chalcopyrite CdGeAs2 (I-42d) | r2SCAN meta-GGA | a-axis length 5.984 angstrom | unit-cell parameter c 11.31 angstrom | density ρ 5.494 g/cc | mean NN distance 2.498 angstrom | mean separation ⟨d⟩ between cadmium and its 4 closest neighbors 2.649 angstrom [lab value: a = 5.943, c = 11.217 Å (tetragonal), density = 5.6 g/cm³ (chalcopyrite, 298 K, crystalline)]
Hf2S2SeTe (Pm), Nb substituting for Hf (next to 5 S and 1 Se), 1 in 8 | PBE+D3(BJ) | a-axis length 6.208 angstrom | lattice parameter b 3.546 angstrom | unit-cell parameter c 12.89 angstrom | mean distance between the dopant and its 6 nearest neighbours 2.526 angstrom | lattice volume change on a per-atom basis -2.023 %
InScO3 (R-3) | r2SCAN meta-GGA | a-axis length 5.432 angstrom | unit-cell parameter c 14.44 angstrom
In6Se5S (Cm) | PBE+D3(BJ) | a-axis length 6.949 angstrom | lattice parameter b 12.03 angstrom | unit-cell parameter c 8.587 angstrom | density ρ 5.357 g/cc | mean NN distance 2.621 angstrom | lattice angle β of the conventional cell 105.5 °
InN, O_N center, substituted fraction x = 1/18 | r2SCAN meta-GGA | a-axis length 3.557 angstrom | unit-cell parameter c 5.745 angstrom | mean distance between the dopant and its 4 nearest neighbours 2.237 angstrom | lattice volume change on a per-atom basis 0.631 %
Hg2SSe (P3m1), Sb substituting for S (site 1 of 2), 1 in 8 | r2SCAN meta-GGA | a-axis length 4.293 angstrom | unit-cell parameter c 14.17 angstrom | mean distance between the dopant and its 4 nearest neighbours 2.701 angstrom | lattice volume change on a per-atom basis 1.732 %
Al3Co2 (C2/m), Fe_Co center, x_Fe = 8.33% | GGA-PBEsol | a-axis length 8.578 angstrom | lattice parameter b 2.738 angstrom | unit-cell parameter c 6.460 angstrom | mean distance between the dopant and its 12 nearest neighbours 2.584 angstrom | lattice volume change on a per-atom basis -0.019 %
spinel-type AlFe2O4 | GGA-PBEsol | a-axis length 8.247 angstrom | density ρ 4.799 g/cc | mean NN distance 1.866 angstrom | mean separation ⟨d⟩ between aluminum and its 4 closest neighbors 1.788 angstrom [lab value: a = 8.31 Å (powder XRD)]
In2Sc3N5, slab cut parallel to the (100) plane, ~9 Å slab cut parallel to the {211} planes of the cubic parent structure | GGA-PBEsol | a-axis length 3.216 angstrom | lattice parameter b 7.820 angstrom | mean NN distance 2.093 angstrom | vertical height h between the lowest and highest atoms 8.191 angstrom
Sb2SeTe2 (Cm), I_Te center (site 4 of 4), x_I = 12.5% | PBE+D3(BJ) | a-axis length 19.88 angstrom | lattice parameter b 4.192 angstrom | unit-cell parameter c 7.351 angstrom | mean distance between the dopant and its 6 nearest neighbours 3.200 angstrom | lattice volume change on a per-atom basis 1.973 %
LiC (Immm) | GGA-PBEsol | a-axis length 3.573 angstrom | lattice parameter b 4.808 angstrom | unit-cell parameter c 5.307 angstrom [lab value: a = 3.652, b = 4.831, c = 5.434 Å (diffraction, on the paper's own axes)]
SnZnCu2S4 (I-42m), In_Zn center, substituted fraction x = 1/4 | GGA-PBE | a-axis length 5.532 angstrom | unit-cell parameter c 10.97 angstrom | mean distance between the dopant and its 4 nearest neighbours 2.518 angstrom | lattice volume change on a per-atom basis 2.607 %
PtIrMn6 (P-6m2), +1% biaxial strain in the (0001) plane | GGA-PBE | a-axis length 5.250 angstrom | unit-cell parameter c 4.017 angstrom
CrN (I4/mmm), O substituting for N, 1 in 16 | GGA-PBEsol | a-axis length 2.889 angstrom | unit-cell parameter c 4.067 angstrom | mean distance between the dopant and its 6 nearest neighbours 2.115 angstrom | lattice volume change on a per-atom basis 0.564 %
Ge2STe (Pm), Sb_Ge center (2-fold site), ε_biaxial = +0.8%, strain plane (001) in the ordered-cell basis, doping level 1/16 | GGA-PBE | a-axis length 4.382 angstrom | lattice parameter b 4.039 angstrom | unit-cell parameter c 6.117 angstrom | mean distance between the dopant and its 2 nearest neighbours 2.642 angstrom | lattice volume change on a per-atom basis 0.188 %
InSc2AlN4 (I4/mmm), Si_N center (next to 1 Al, 1 In and 4 Sc), substituted fraction x = 1/16 | GGA-PBEsol | a-axis length 4.516 angstrom | unit-cell parameter c 8.969 angstrom | mean distance between the dopant and its 6 nearest neighbours 2.422 angstrom | lattice volume change on a per-atom basis 5.171 %